calomel (HgCl): calculated and measured properties

Highest zone-center phonon (calculated without LO-TO splitting)
- calculated, HSE06: 287 cm⁻¹
- calculated, r²SCAN0: 282 cm⁻¹
- calculated, r²SCAN+D3(BJ): 266.1 cm⁻¹
- calculated, PBEsol: 270 cm⁻¹
- calculated, vdW-DF-cx: 262 cm⁻¹
- calculated, LDA: 269 cm⁻¹
- calculated, r²SCAN+rVV10, harmonic: 266 cm⁻¹
- calculated, PBE: 273 cm⁻¹
- calculated, r²SCAN+D4: 268 cm⁻¹
- calculated, optB86b-vdW: 259 cm⁻¹
- calculated, optB88-vdW: 254 cm⁻¹
- calculated, LAK: 255 cm⁻¹
- calculated, r2SCAN: 270 cm⁻¹
- calculated, PBE0: 287 cm⁻¹
- expt.: 275 cm⁻¹ (Raman scattering)

C12
- calculated, rev-vdW-DF2: 17.59 GPa
- calculated, LDA: 28.56 GPa
- calculated, r²SCAN+rVV10: 24.09 GPa
- expt.: 17.2 GPa
- expt.: 17.1 GPa (Brillouin scattering)

Bulk modulus
- calculated, rev-vdW-DF2: 21.31 GPa
- calculated, LDA: 32.22 GPa
- calculated, r2SCAN: 20.3 GPa
- expt.: 20.83 GPa (tetragonal, 298 K, adiabatic, Hill average of single-crystal constants, Brillouin scattering elastic constants)
- expt.: 20.94 GPa (tetragonal, single crystal, 298 K, adiabatic, Hill average from single-crystal elastic constants, ultrasonic pulse)
- expt.: 20.08 GPa (tetragonal, 298 K, isothermal, Hill average of single-crystal constants, pulse ultrasonic elastic constants)
- expt.: 19.98 GPa (tetragonal, 298 K, isothermal, Hill average of single-crystal constants, Brillouin scattering elastic constants)